Formula & Space group & measured & Functional & V/N [A^3/atom] \\
\hline
thorium silicate & I41/amd & volume 13.45 Å³/atom (diffraction) & r2SCAN0 & 13.3 \\
FeGe2N4 & I-42d & - & r2SCAN & 11.6 \\
Lu3BC3 & Cmcm & - & r2SCAN & 13.8 \\
Mn2Ta2O9 & C2/m & - & r2SCAN+U & 10.7 \\
(CNCl)3(CO2) & Pmm2 & - & r2SCAN & 20.2 \\
sodium germanate & Cmc21 & volume 13.78 Å³/atom (diffraction) & r2SCAN+U & 13.8 \\
CrTiO4 & I41md & - & PBE & 10.1 \\
RhTeCl & P-3m1 & - & r2SCAN+rVV10 & 23.3 \\
TiMoF6 & P21/c & - & r2SCAN+U & 13.7 \\
BaNpN2 & P63/mmc & - & r2SCAN & 17.8 \\
NaCrBr3 & R3c & - & r2SCAN+rVV10 & 25.8 \\
Cs2RbIrCl6 & Cmmm & - & r2SCAN+rVV10 & 32.0 \\
AgAu2SI & P4/nmm & - & r2SCAN+rVV10 & 23.1 \\
ordered Na0.5Li0.5BF4 & Amm2 & - & r2SCAN0 & 10.8 \\
Cd2Al2Te5 & C2 & - & r2SCAN & 33.5 \\
U3Sb2N2 & I4/mmm & - & PBE & 20.8 \\
Ho5Tl3 & Pnma & - & r2SCAN & 28.3 \\
potassium plumbate & C2/m & K2PbO3 (P63/mcm): volume 15.87 Å³/atom (diffraction) & r2SCAN & 16.3 \\
KCa(CO3)F & P-6m2 & volume 14.34 Å³/atom (295 K, diffraction) & r2SCAN & 14.2 \\
Mg2CdAs2 & P3m1 & - & HSE06 & 21.8 \\
KBS3 & P21/c & - & r2SCAN & 22.6 \\
CaAl2Se4 & P4/nbm & - & r2SCAN & 25.3 \\
Pt2Sn3Te3 & R-3 & - & r2SCAN & 27.5 \\
sodium zinc antimonide & P63mc & NaZnSb (P4/nmm): volume 24.61 Å³/atom (diffraction) & r2SCAN & 22.5 \\